Task: estimate the DFT-r2SCAN result for NiO2F [C2221].
Answer: minimum optical phonon frequency ω_min at the Γ point (imaginary modes negative) 146.9 cm^-1

Q: What does r2SCAN+SOC give for Ba2PtZnSb2 [Amm2]?
A: The density of states within about 0.4 eV of the Fermi energy is 0.473 states/eV per atom.

Q: What does DFT-r2SCAN give for SrCuInSe3 [P21/m]?
A: The formation enthalpy is -1.1 eV/atom.

Task: estimate the DFT-HSE06 result for Ba4As [Pm-3m].
Answer: calculated band-gap energy 0.0 eV

Task: estimate the DFT (LDA) result for Ba3Pd3Zn3Ga2Si [Cm].
Answer: density of states within about 0.4 eV of the Fermi energy 0.605 states/eV per atom

Task: estimate the AM05 result for AuPd3 [I4/mmm].
Answer: V/N 15 A^3/atom

Task: estimate the rVV10 result for NiC2N2SeS [Cm] (+3% [010] uniaxial strain, lateral dimensions fixed).
Answer: maximum site-projected spin moment 1.306 μB, strain energy 1.917 meV per atom and uniaxial tensile stress (negative in compression) 1.175 GPa

Q: What does DFT-HSE06 give for dialuminum tritelluride [I41md]?
A: The calculated band-gap energy is 2.4 eV.
As measured, Al2Te3 (phase not stated) has a band gap of 2.5 eV.

Task: estimate the DFT-r2SCAN result for ScRhPt2 [P4/mmm] (uniaxial strain ε = +2% along [100]).
Answer: density of states within about 0.2 eV of the Fermi energy 0.816 states/eV per atom, mean Fermi speed 4.374 10⁵ m/s, strain energy 4.039 meV per atom and uniaxial tensile stress (negative in compression) 4.239 GPa

Q: What does MS0 give for Pb4S2SeTe [Cm] (remark: doubtful)?
A: The orientationally averaged effective hole mass (harmonic average) is 0.114 mₑ.

Q: What does optB88-vdW give for Ca4PdZn [P4/mmm]?
A: The density of states within about 0.2 eV of the Fermi energy is 0.699 states/eV per atom.

Task: estimate the PET-OMat-S (machine-learned potential) result for Ca2AgZn [P4/mmm].
Answer: V/N 25 A^3/atom

Q: What does SevenNet-0 (machine-learned potential) give for Ba2ZrTiO6 [Fm-3m]?
A: The V/N is 14 A^3/atom.

Task: estimate the r2SCAN+D3(BJ)-ATM result for Zr4InGeN2 [P-6m2].
Answer: density of states within about 0.2 eV of the Fermi energy 0.414 states/eV per atom

Task: estimate the DFT (LDA) result for Ga3AlAs3Bi [R3m].
Answer: V/N 24 A^3/atom

Q: What does DFT-PBEsol give for TaTiSi4 [Cm]?
A: The formation enthalpy is -0.2 eV/atom.

Q: What does TPSS give for Ti2ZnAl3 [Cmmm]?
A: The density of states within about 0.2 eV of the Fermi energy is 0.503 states/eV per atom.

Task: estimate the SevenNet-l3i5 (machine-learned potential) result for NbTaV [Imma].
Answer: V/N 17 A^3/atom

Task: estimate the r2SCAN+D4 result for LiLa2CuO2S2 [P-4m2] (remark: doubtful).
Answer: effective mass of electrons 0.67 mₑ

Task: estimate the DFT (LDA) result for SrLaAgSe3 [Cmcm].
Answer: calculated band-gap energy 1.6 eV

Task: estimate the WC result for Cd2PtAg [P4/mmm].
Answer: V/N 17 A^3/atom

Task: estimate the DFT-PBEsol result for palmierite-type Ba3Nb2O8 (-1% isotropic strain within the (10-10) plane).
Answer: V/N 17 A^3/atom
In experiments on unstrained Ba3Nb2O8 (R-3m), the volume is 17.29 Å³/atom (diffraction).

Task: estimate the PET-OMat-S (machine-learned potential) result for LaCu4Zn2 [I4/mmm].
Answer: minimum optical phonon frequency ω_min at the Γ point (imaginary modes negative) 93.96 cm^-1

Q: What does rev-vdW-DF2 give for Ti3V3Mo2WCo3 [Imm2] (remark: doubtful: it includes the strain energy of another functional's geometry)?
A: The formation enthalpy is -0.2 eV/atom.

Q: What does vdW-DF3-opt2 give for Mo3Rh2Pt [P-6m2]?
A: The compression modulus is 280 GPa.

Task: estimate the MACE-MPA-0 (machine-learned potential) result for TiRhP [P-62m].
Answer: formation enthalpy -1.1 eV/atom

Q: What does SevenNet-l3i5 (machine-learned potential) give for K3In2GaO6 [C2/m] (remark: without LO-TO splitting)?
A: The highest Γ-point phonon frequency is 478 cm^-1.

Q: What does DFT-PBEsol give for Ca6PtAg [Amm2] (+2.25% uniaxial strain along [010])?
A: The calculated band-gap energy is 0.0 eV.

Task: estimate the DFT-PBEsol result for NaAlSnTeSe3 [P1] (at 4 gigapascals).
Answer: minimum optical phonon frequency ω_min at the Γ point (imaginary modes negative) 46.83 cm^-1, mean electronic dielectric constant ε_∞ 8.528 and long-wavelength refractive index n_∞ averaged over polarisation directions 2.920

Task: estimate the DFT-r2SCAN result for Sc2AgIn [Fm-3m].
Answer: calculated band-gap energy 0.0 eV

Q: What does DFT-r2SCAN give for ordered InP0.75Sb0.25 [Pmm2] (remark: doubtful: the gap is so narrow that the bands may be inverted)?
A: The orientationally averaged effective hole mass (harmonic average) is 0.092 mₑ.

Q: What does optB88-vdW give for RbKAuAs [P21/m] (-2.25% isotropic strain within the (010) plane)?
A: The strain energy is 4.787 meV per atom and the ⟨σ_∥⟩ (tension positive) is -1.113 GPa.